Simulation summary

CoMn<sub>2</sub>O<sub>5</sub>(OH) (Pmn2<sub>1</sub>, orthorhombic) by r2SCAN+U -> volume 8 Å³ per atom
Na<sub>2</sub>CrMoS<sub>4</sub> (R-3m, rhombohedral) by DFT-r2SCAN -> volume 18 Å³ per atom
YOsSi (P4/nmm, tetragonal) by DFT-PBE -> volume 19 Å³ per atom
CrTi2O6 (C2/m) by r2SCAN+U+rVV10 -> volume 11 Å³ per atom
SrNi<sub>2</sub>B<sub>2</sub> (C2/c, monoclinic) by DFT-r2SCAN -> volume 13 Å³ per atom
Sc<sub>4</sub>PtSi (P2<sub>1</sub>/m, monoclinic) by DFT-r2SCAN -> volume 20 Å³ per atom
Ac<sub>2</sub>MgSiO<sub>6</sub> (P6<sub>3</sub>mc, hexagonal) by DFT-r2SCAN -> volume 12 Å³ per atom
HfTaGe (P4/nmm, tetragonal) by DFT-r2SCAN -> volume 18 Å³ per atom
LiSrBi (Pnma) by DFT-r2SCAN -> volume 29 Å³ per atom
NaLi<sub>2</sub>AlH<sub>6</sub> (R3, rhombohedral) by DFT-r2SCAN -> volume 9 Å³ per atom
VF4 (Fdd2) by r2SCAN+U+rVV10 -> volume 12 Å³ per atom; vs lab value: VF4 (P21/c): volume = 12.83 Å³/atom (diffraction)
Na<sub>2</sub>O<sub>2</sub> (sodium peroxide) (Immm, orthorhombic) by DFT-PBE -> volume 14 Å³ per atom; vs lab value: Na2O2 (P-62m): volume = 12.48 Å³/atom (diffraction)
KFe<sub>2</sub>S<sub>3</sub> (Cmcm, orthorhombic) by DFT-r2SCAN -> volume 23 Å³ per atom; vs lab value: volume = 22.56 Å³/atom (diffraction)
U<sub>2</sub>BN (R-3m, rhombohedral) by DFT-PBE -> volume 14 Å³ per atom
MnPS<sub>4</sub> (P-1, triclinic) by r2SCAN+rVV10 -> volume 21 Å³ per atom
CaAg6O8 (Fm-3m) by DFT-r2SCAN -> volume 16 Å³ per atom
MnInSn (P4/nmm, tetragonal) by DFT-PBE -> volume 22 Å³ per atom
NpF4 (I422) by DFT-r2SCAN -> volume 14 Å³ per atom
AgO (P21/c) by DFT-r2SCAN -> volume 14 Å³ per atom; vs lab value: volume = 13.33 Å³/atom (diffraction)
PbBiO<sub>2</sub>Br (lead bismuth oxybromide) (Cmcm, orthorhombic) by vdW-DF3-opt2 -> volume 21 Å³ per atom
Sr<sub>3</sub>Zn<sub>5</sub> (Fdd2, orthorhombic) by DFT-r2SCAN -> volume 28 Å³ per atom
AgLaOS (P4/nmm, tetragonal) by DFT-HSE06 -> volume 19 Å³ per atom; vs lab value: volume = 18.53 Å³/atom (diffraction)
Ca<sub>3</sub>CoFe<sub>8</sub>O<sub>16</sub> (R3m, rhombohedral) by DFT-r2SCAN -> volume 12 Å³ per atom
HoMgCu<sub>2</sub>Al<sub>2</sub> (C222<sub>1</sub>, orthorhombic) by DFT-r2SCAN -> volume 17 Å³ per atom
NaTl2CrF6 (Fm-3m) by DFT-PBE -> volume 16 Å³ per atom
LiDySe<sub>2</sub> (R-3m, rhombohedral) by DFT-r2SCAN -> volume 23 Å³ per atom
LiPO<sub>3</sub> (lithium metaphosphate) (Cc, monoclinic) by DFT-r2SCAN -> volume 14 Å³ per atom; vs lab value: LiPO3 (P21/c): volume = 11.91 Å³/atom (diffraction)
Rb<sub>2</sub>CrP<sub>2</sub> (C2/m, monoclinic) by r2SCAN+rVV10 -> volume 29 Å³ per atom
VCl<sub>2</sub>F<sub>2</sub> (I4/mmm, tetragonal) by r2SCAN+rVV10 -> volume 20 Å³ per atom
CoMn<sub>2</sub>TaO<sub>6</sub> (Ibca, orthorhombic) by DFT-r2SCAN -> volume 11 Å³ per atom
Ba<sub>20</sub>Er<sub>9</sub>NbO<sub>36</sub> (P-3, trigonal) by DFT-r2SCAN -> volume 18 Å³ per atom
Ca3As2 (R-3c) by r2SCAN+rVV10 -> volume 31 Å³ per atom